{"formula": "Sc3MgCd4", "sg": "I4/mmm", "xc": "r2SCAN meta-GGA", "net spin moment [Bohr magnetons per atom]": 0.00}
{"formula": "dimethyltellurium diiodide", "sg": "C2/c", "xc": "r2SCAN meta-GGA", "atomic volume [Å^3/atom]": 19.8, "measured": "volume 18.22 Å³/atom (120 K, diffraction)"}
{"formula": "Cu2ZnSnSe2S2", "sg": "Fmm2", "xc": "derived from r2SCAN and from the RPA on formation and cohesion (on r2SCAN's orbitals)", "RPA correction to the DFT formation energy [eV/atom]": -0.035}
{"formula": "AgGaTe2", "sg": "I-42d", "xc": "r2SCAN+rVV10", "energy required to release Te as the elemental solid [eV per Te atom]": 0.37, "relative mass loss Δm/m0 for the first Te removal step [%]": 29.5}
{"formula": "Cd2Sn2Sb3N", "sg": "C2", "xc": "r2SCAN meta-GGA", "ΔEf [eV/atom]": 0.07}
{"formula": "cesium magnesium iodide(10-10) surface", "sg": "P63/mmc", "xc": "r2SCAN+rVV10", "specific surface energy [J/m2]": 0.16}
{"formula": "AgScSe2", "sg": "P-3m1", "xc": "HSE06+D3", "computed smallest valence-to-conduction band separation at the same k-point [eV]": 2.02, "computed fundamental gap including spin–orbit effects [eV]": 1.20, "volumetric mass density [g cm⁻³]": 6.24, "energy relative to competing phases [meV/atom]": -28, "measured": "AgScSe2 (orthorhombic, AgErSe2 type, P212121): density 5.33 g/cm³ (X-ray density)"}
{"formula": "SrCeH5", "sg": "Cc", "xc": "r2SCAN meta-GGA", "shear elastic modulus [GPa]": 36, "Young modulus [GPa]": 88}
{"formula": "CaCd2As2", "sg": "P-3m1", "xc": "r2SCAN+rVV10, at 300 K with vibrations", "r2SCAN volume at 300 K including vibrational effects [Å^3/atom]": 24.16, "measured": "volume 23.99 Å³/atom (diffraction)"}
{"formula": "In2SnO5", "sg": "Pnnm", "xc": "r2SCAN meta-GGA", "volumetric mass density [g cm⁻³]": 5.43, "energy relative to competing phases [meV/atom]": 162, "cohesive energy of the solid [eV/atom]": 4.48}
{"formula": "platinum diphosphide", "sg": "C2/c", "xc": "HSE06 hybrid DFT", "net spin moment [Bohr magnetons per atom]": 0.00}
{"formula": "YNb2O5N", "sg": "P21/c", "xc": "HSE06 hybrid DFT", "computed VBM–CBM gap [eV]": 3.51}
{"formula": "delafossite CuScO2", "sg": "R-3m", "xc": "r2SCAN meta-GGA", "shear elastic modulus [GPa]": 49, "Young modulus [GPa]": 133}
{"formula": "Ca5Ac2(105) surface", "sg": "I4/mmm", "xc": "r2SCAN meta-GGA", "work function Φ [eV]": 2.86}
{"formula": "LiHC2O2", "sg": "P21/c", "xc": "r2SCAN+rVV10", "computed VBM–CBM gap [eV]": 3.44}
{"formula": "orthorhombic bixbyite manganese(III) oxide", "xc": "r2SCAN+U", "shear elastic modulus [GPa]": 53, "Young modulus [GPa]": 143}
{"formula": "half-Heusler titanium cobalt antimonide", "xc": "r2SCAN meta-GGA", "volumetric mass density [g cm⁻³]": 7.57, "energy relative to competing phases [meV/atom]": -280, "cohesive energy of the solid [eV/atom]": 4.64}
{"formula": "CuMg2GaS4", "sg": "I-4", "xc": "r2SCAN meta-GGA", "atomic volume [Å^3/atom]": 20.6}
{"formula": "ZrRhSn", "sg": "P-62c", "case": "(10-12) surface", "xc": "r2SCAN meta-GGA", "specific surface energy [J/m2]": 1.54}
{"formula": "cadmium pyroniobate", "sg": "Fd-3m", "xc": "HSE06 hybrid DFT", "computed smallest valence-to-conduction band separation at the same k-point [eV]": 4.01}
{"formula": "Cd4TeSeS2", "sg": "I-42m", "xc": "r2SCAN+rVV10", "ΔEf [eV/atom]": -0.68}
{"formula": "LaThH4", "sg": "P4/mmm", "xc": "r2SCAN meta-GGA", "shear elastic modulus [GPa]": 37, "Young modulus [GPa]": 96}
{"formula": "Sr2TeF2", "sg": "I4/mmm", "xc": "r2SCAN+rVV10", "B0 [GPa]": 53}
{"formula": "barium oxychloride", "sg": "P63mc", "xc": "HSE06 hybrid DFT", "computed smallest valence-to-conduction band separation at the same k-point [eV]": 6.02}